Simulation summary

compound & symmetry & case & functional & remark & computed electronic band gap [eV] & experiment \\
\hline
InSrZn2 & F-43m, #216 & same cell size and shape as SrMg2In & HISS & - & 0.00 & - \\
CaS5Sn4 & Immm, #71 & - & vdW-DF3-opt1 & doubtful: the gap is so narrow that the bands may be crossed or inverted & 0.11 & - \\
MgZnZr & P4/nmm, #129 & - & BEEF-vdW & - & 0.00 & - \\
molybdic anhydride-II & P2_1/m, #11 & - & HSE06 & - & 3.29 & MoO3 (Pnma): optical gap = 3.05 eV (direct edge, optical spectra) \\
Mg2Zn2S3Se & R3m & - & HSE06 & - & 2.90 & - \\
MnO3Pb & R-3, #148 & - & PBEsol & - & 1.62 & - \\
cadmoselite (cadmium(II) selenide) & - & biaxially strained by +0.5% in the (10-10) plane & r²SCAN0 & - & 2.45 & CdSe (P63mc): band gap = 1.75 eV (n-type) \\
Al2GaN3 & P6_3mc, #186 & biaxially strained by +1% in the (0001) plane & HSE03 & - & 4.28 & Al2GaN3 (alloy, P63mc): band gap = 4.87 eV (film, optical transmittance and reflectance) \\
CN4Sn2 & Aea2, #41 & +2.4% [001] uniaxial strain & DD-RSH-CAM & - & 3.76 & - \\
Ge5Si2C & P3m1 & - & TASK & - & 0.00 & - \\
CdHgSe4Zn2 & P3m1, #156 & under +6.75% shear between [11-20] and [1-100] & HSE06 & - & 0.92 & - \\
ScHgZnAl & F-43m & - & r²SCAN & - & 0.00 & - \\
In2Ga2STe2Se & Pm & - & LDA+SOC & - & 0.26 & - \\
Ag2CdO4 & I41/a & - & HSE06 & - & 2.15 & - \\
Cd2HgSeTe2 & Cm & +3.38% shear strain between [001] and [010] & PBEsol & doubtful: the gap is so narrow that the bands may be crossed or inverted & 0.05 & - \\
Bi3SbSe2Te4 & R3m & - & GW (G₀W₀@HSE06) & - & 0.91 & - \\